With PET-OMat-S+D3(BJ) (machine-learned potential), we obtain for 1T-SnSe2 (P-3m1) a volume of 25.7 Å^3/atom. In experiments on it, the volume is 25.74 Å³/atom (diffraction).
Calculations on monoclinic ordered ZnSe₀.₇₅Te₀.₂₅ (Cm) with DFT (PBEsol) yield a volume of 23.7 Å^3/atom.
Calculations on La3MnNi3 (Cmcm) with DFT (PBE) yield a volume of 21.2 Å^3/atom.
With PET-MAD-S 1.6 (machine-learned potential), we obtain for hexagonal ordered NiS₀.₅Se₀.₅ (P6̄m2) (pressurized to 3 GPa) a volume of 13.9 Å^3/atom.
Calculations on rhombohedral Al₂Cu₂Pt (R3m) with AM05 yield a volume of 13.6 Å^3/atom.
With r2SCAN meta-GGA, we obtain for Ti2Co2GeSi (P-6) (+3% uniaxial strain along [0001]) a volume of 13.2 Å^3/atom.
Calculations on orthorhombic NbO₄V (Pmma) (+3% strain applied along the [010] axis) with DFT (PBE) yield a volume of 18.1 Å^3/atom.
Calculations on hexagonal LiMg₇ (P6̄m2) (biaxially strained by +1% in the (0001) plane) with r2SCAN meta-GGA yield a volume of 22.5 Å^3/atom.
With DFT-LDA, we obtain for hexagonal Ba₃P (P6₃/mcm) (pressurized to 6 GPa) a volume of 30.6 Å^3/atom.
Calculations on h-BN (pressurized to 4 GPa) with rev-vdW-DF2 yield a volume of 8.2 Å^3/atom. When BN (P63/mmc) at ambient pressure is measured, the volume is 9.04 Å³/atom (diffraction).
Calculations on InAl2Sb3 (P1) (+3% uniaxial strain along [001]) with DFT (PBE) (remark: doubtful: it relaxed to a cell whose proportions differ from the given one's by over 8%) yield a volume of 32.6 Å^3/atom.
Calculations on tetragonal AlAs₆In₅ (P4̄m2) with PET-MAD-S 1.6 (machine-learned potential) yield a volume of 27.4 Å^3/atom.
With WC, we obtain for CdO (F-43m) a volume of 16.3 Å^3/atom. When CdO (Fm-3m) is measured, the volume is 12.95 Å³/atom (diffraction).
Calculations on triclinic CNZr₂ (P1̄) with DFT (PBE) yield a volume of 12.6 Å^3/atom.
Calculations on rhombohedral BiS₃Sb₃Te₃ (R3m) (-3% strain applied along the [100] axis) with PBE+D3(BJ) yield a volume of 27.6 Å^3/atom.
With vdW-DF-cx, we obtain for orthorhombic CuNiZn₂ (Pmmm) (biaxially strained by -1.2% in the (010) plane) a volume of 12.0 Å^3/atom.
With CHGNet 0.3.0 (machine-learned potential), we obtain for Pb3Ge3WO12 (R3) a volume of 18.1 Å^3/atom.
Calculations on SiZrCN (P4/mmm) with AM05 yield a volume of 11.0 Å^3/atom.
With DFT (PBE), we obtain for rhombohedral AlCd₂NbS₆ (R3) (biaxially strained by +1.5% in the (112̄0) plane) a volume of 22.1 Å^3/atom.
Calculations on InB5N6 (P-6m2) with PBE+D3(BJ) yield a volume of 11.3 Å^3/atom.
Calculations on antifluorite Br₆K₂Pt with r2SCAN meta-GGA yield a volume of 31.0 Å^3/atom. Experimentally, it has a volume of 30.80 Å³/atom (diffraction).
Calculations on tetragonal Cu₂GdP₂ (P4/nmm) with PBE+U yield a volume of 16.1 Å^3/atom.
With PET-OMAD-S (machine-learned potential), we obtain for SiGe (P63mc) (-4.5% biaxial strain in the (11-20) plane) a volume of 20.1 Å^3/atom.
With DFT (PBEsol), we obtain for monoclinic CoGeNiSi (P2₁/m) (biaxially strained by -2% in the (010) plane) a volume of 12.2 Å^3/atom.